DFT results

KNaTl2Br4 (P2/m)
functional: r2SCAN meta-GGA
cell length a: 7.898 Å
b: 4.553 Å
cell parameter along the c axis: 8.074 Å
calculated density: 4.779 g/cc
mean nearest-neighbour distance: 3.175 Å
β (conventional cell): 108.9 degrees

BeZnS2 (P-4m2), 6 GPa
functional: DFT (PBEsol)
cell length a: 3.510 Å
cell parameter along the c axis: 5.059 Å
calculated density: 3.691 g/cc
mean nearest-neighbour distance: 2.123 Å
shortest Zn–X distance (X in the first shell): 2.253 Å
maximum first-shell Zn–neighbour separation r_max: 2.253 Å

Sr2MnO3 (Immm), [010] axis strained uniaxially by +0.5%
functional: r2SCAN meta-GGA
cell length a: 3.572 Å
b: 3.913 Å
cell parameter along the c axis: 12.67 Å
calculated density: 5.216 g/cc
mean nearest-neighbour distance: 2.142 Å
shortest O–X distance (X in the first shell): 1.956 Å

Mo3SSe4Te (Cm)
functional: r²SCAN+D3(BJ)
cell length a: 13.32 Å
b: 3.320 Å
cell parameter along the c axis: 10.13 Å
calculated density: 6.719 g/cc
mean nearest-neighbour distance: 2.503 Å
β (conventional cell): 122.7 degrees

AlBN2 (Pmn2_1)
functional: r2SCAN meta-GGA
cell length a: 2.830 Å
b: 5.017 Å
cell parameter along the c axis: 4.518 Å
calculated density: 3.407 g/cc
mean nearest-neighbour distance: 1.636 Å

SnSi6C (P3m1), at 5 GPa
functional: DFT (PBEsol)
cell length a: 3.651 Å
cell parameter along the c axis: 12.50 Å
calculated density: 3.442 g/cc
mean nearest-neighbour distance: 2.232 Å
shortest C–X distance (X in the first shell): 2.156 Å
maximum first-shell C–neighbour separation r_max: 2.172 Å

Hf2TaSe4Te2 (P3m1)
functional: r²SCAN+D3(BJ)
cell length a: 3.732 Å
cell parameter along the c axis: 19.28 Å
calculated density: 7.918 g/cc
mean nearest-neighbour distance: 2.687 Å
shortest Hf–X distance (X in the first shell): 2.637 Å
maximum first-shell Hf–neighbour separation r_max: 2.862 Å

Au2In2BiSb (P-4m2), (001) in-plane biaxial strain of +1%
functional: r2SCAN meta-GGA
cell length a: 4.827 Å
cell parameter along the c axis: 6.688 Å
calculated density: 10.17 g/cc
mean nearest-neighbour distance: 2.910 Å
shortest Sb–X distance (X in the first shell): 3.025 Å
maximum first-shell Sb–neighbour separation r_max: 3.413 Å

Sc2GaP (Cmcm), (001) in-plane biaxial strain of +1%
functional: r2SCAN meta-GGA
cell length a: 3.896 Å
b: 21.25 Å
cell parameter along the c axis: 3.806 Å
calculated density: 4.019 g/cc
mean nearest-neighbour distance: 2.567 Å
shortest Ga–X distance (X in the first shell): 2.518 Å

In3GaN2As2 (Cm), +0.5% biaxial strain in the (010) plane
functional: r2SCAN meta-GGA
cell length a: 12.44 Å
b: 3.838 Å
cell parameter along the c axis: 6.777 Å
calculated density: 6.153 g/cc
mean nearest-neighbour distance: 2.205 Å
shortest N–X distance (X in the first shell): 1.996 Å

MgSe (R3m), [1-100] axis strained uniaxially by +1.6%
functional: r2SCAN meta-GGA
cell length a: 4.253 Å
cell parameter along the c axis: 30.59 Å
calculated density: 3.258 g/cc
mean nearest-neighbour distance: 2.574 Å
shortest Se–X distance (X in the first shell): 2.572 Å
maximum first-shell Se–neighbour separation r_max: 2.585 Å
measured: unstrained MgSe (rock salt, Fm-3m): density 4.2 g/cm³

YSeO3F (P2_1/m), [100] axis strained uniaxially by +0.75%
functional: r2SCAN meta-GGA
cell length a: 4.419 Å
b: 7.010 Å
cell parameter along the c axis: 6.550 Å
calculated density: 3.868 g/cc
mean nearest-neighbour distance: 1.863 Å
shortest Y–X distance (X in the first shell): 2.201 Å

Rb2CaCl2Br2 (I4/mmm)
functional: r2SCAN meta-GGA
cell length a: 5.331 Å
cell parameter along the c axis: 17.39 Å
calculated density: 2.969 g/cc
mean nearest-neighbour distance: 2.938 Å
mean Rb–neighbor distance (9 nearest neighbors): 3.663 Å

YInO3 (Pnma), (010) in-plane biaxial strain of +1.6%
functional: r2SCAN meta-GGA
cell length a: 5.901 Å
b: 7.946 Å
cell parameter along the c axis: 5.572 Å
calculated density: 6.400 g/cc
mean nearest-neighbour distance: 2.174 Å
shortest In–X distance (X in the first shell): 2.152 Å

K3InBr4 (I4/mmm), +1.2% biaxial strain in the (001) plane
functional: r2SCAN meta-GGA
cell length a: 6.688 Å
cell parameter along the c axis: 13.20 Å
calculated density: 3.103 g/cc
mean nearest-neighbour distance: 3.297 Å
shortest In–X distance (X in the first shell): 3.318 Å
maximum first-shell In–neighbour separation r_max: 3.344 Å

TaNbGe (Fmmm)
functional: r2SCAN meta-GGA
cell length a: 5.280 Å
b: 8.749 Å
cell parameter along the c axis: 8.773 Å
calculated density: 11.36 g/cc
mean nearest-neighbour distance: 2.663 Å
shortest Ta–X distance (X in the first shell): 2.673 Å

BaSrMgAs2 (Cmc2_1), 1.5 GPa
functional: r2SCAN meta-GGA
cell length a: 4.508 Å
b: 17.41 Å
cell parameter along the c axis: 7.518 Å
calculated density: 4.492 g/cc
mean nearest-neighbour distance: 2.875 Å
shortest Sr–X distance (X in the first shell): 3.039 Å

alpha-Sr2VO4
functional: r2SCAN meta-GGA
cell length a: 3.795 Å
cell parameter along the c axis: 12.70 Å
calculated density: 5.270 g/cc
mean nearest-neighbour distance: 2.096 Å
measured: a = 3.839, c = 12.548 Å (powder, 305 K, synchrotron XRD)

γ''-NbNi3 (I4/mmm)
functional: r2SCAN meta-GGA
cell length a: 3.606 Å
cell parameter along the c axis: 7.415 Å
calculated density: 9.264 g/cc
mean nearest-neighbour distance: 2.550 Å
shortest Ni–X distance (X in the first shell): 2.550 Å
maximum first-shell Ni–neighbour separation r_max: 2.586 Å
measured: a = 3.624, c = 7.406 Å (γ'' (body-centred tetragonal))

Bi2Sb2SSeTe4 (Cm), [001] axis strained uniaxially by +1%
functional: r²SCAN+D3(BJ)
cell length a: 20.15 Å
b: 4.226 Å
cell parameter along the c axis: 7.413 Å
calculated density: 6.799 g/cc
mean nearest-neighbour distance: 2.910 Å
shortest S–X distance (X in the first shell): 2.589 Å

Sn3Ge5 (Cm)
functional: r2SCAN meta-GGA
cell length a: 15.80 Å
b: 4.242 Å
cell parameter along the c axis: 7.344 Å
calculated density: 5.474 g/cc
mean nearest-neighbour distance: 2.536 Å
β (conventional cell): 117.6 degrees

alpha-GeTe (R3m), [1-100] axis strained uniaxially by -0.5%
functional: HSE06 hybrid DFT
cell length a: 4.165 Å
cell parameter along the c axis: 10.96 Å
calculated density: 6.038 g/cc
mean nearest-neighbour distance: 2.806 Å
shortest Te–X distance (X in the first shell): 2.806 Å
maximum first-shell Te–neighbour separation r_max: 3.267 Å
measured: unstrained GeTe (R3m): density 6.19 g/cm³ (298 K); unstrained GeTe (rhombohedral distorted rocksalt, R3m): a = 4.165, c = 10.67 Å (309 K, hexagonal setting, neutron powder diffraction)

CsKAgSb (P2_1/m)
functional: r2SCAN meta-GGA
cell length a: 6.467 Å
b: 6.423 Å
cell parameter along the c axis: 7.651 Å
calculated density: 4.384 g/cc
mean nearest-neighbour distance: 3.201 Å
β (conventional cell): 106.8 degrees

Ba2YAg5S6 (C2/m), (010) in-plane biaxial strain of -0.5%
functional: DFT (PBEsol)
cell length a: 13.63 Å
b: 4.152 Å
cell parameter along the c axis: 10.91 Å
calculated density: 5.908 g/cc
mean nearest-neighbour distance: 2.588 Å
shortest S–X distance (X in the first shell): 2.368 Å
measured: Ba2YAg5S6 (C2/m): a = 14.02, b = 4.18, c = 11.28 Å (295 K, Weissenberg X-ray photography, on the paper's own axes)